First-principles data

According to GGA-PBEsol, LuAgO2 [No. 194] (+3.38% shear strain between [0001] and [1-100]) has an energy relative to the unstrained cell of 0.555 meV/atom and a shear stress of 0.343 GPa.
According to PET-OMat-S (machine-learned potential), Ag2SnSbTe4 [P2/m] has a bulk modulus of 48 GPa.
According to r²SCAN, FePt2Ga [I4/mmm] has a density of states within about 0.2 eV of the Fermi level of 0.377 states/eV per atom, a mean Fermi velocity of 5.820 10⁵ m/s, a spin polarisation near the Fermi level of -43.07 % and a largest spin moment on one atom of 3.214 μB.
According to PBEsol+D3, LaAgGe2Al [I-4m2] has a density of states within about 0.2 eV of the Fermi level of 0.337 states/eV per atom.
According to GGA-PBEsol, InAl4P4As [R3m] has a calculated smallest direct gap of 1.946 eV.
At the DFT-LDA level, L12 TiPd3 (-1% biaxial strain in the (111) plane) shows a calculated band gap of 0.00 eV.
At the DFT-LDA level, KTlBr2 [No. 166] shows a bulk modulus of 24 GPa.
According to DFT-LDA, MgSn2Br6 [C2/m] has a mean electron effective mass of 0.48 electron masses.
At the r²SCAN level, Hf4WMn5 [P4/mmm] shows a density of states within about 0.2 eV of the Fermi level of 0.620 states/eV per atom, a spin polarisation near the Fermi level of -12.27 % and a largest spin moment on one atom of 3.305 μB.
At the rev-vdW-DF2 level, FeI3 [No. 193] (on the lattice of RuI3) (remark: doubtful) shows a density of states within about 0.2 eV of the Fermi level of 0.850 states/eV per atom.
According to HSE, Na2ZrSO6 [No. 148] has a calculated smallest direct gap of 4.849 eV.
At the GGA-PBEsol level, TaMoSi2C4 [No. 156] (P3m1 order with 10% unlike pairs) shows a density of states within about 0.4 eV of the Fermi level of 0.381 states/eV per atom and an energy relative to the P3m1 order with 20% unlike pairs of 13.94 meV/atom.
Experiment gives unstrained CdSe (P63mc) a volume of 28.05 Å³/atom (diffraction). According to MACE-MPA-0+D3(BJ) (machine-learned potential), cadmoselite (CdSe) (-2.4% uniaxial strain along [1-100]) has a volume of 28.8 Å³ per atom.
According to HSE, Rb2LiInH6 [No. 225] has a lowest optical phonon at the zone centre (negative if imaginary) of 97.42 cm⁻¹.
According to r2SCAN+D3(BJ), ordered WVS0.5Se3.5 [No. 156] has a volume of 20.1 Å³ per atom.
At the r²SCAN level, MgAl2SnO6 [No. 146] shows a mean electron effective mass of 0.40 electron masses.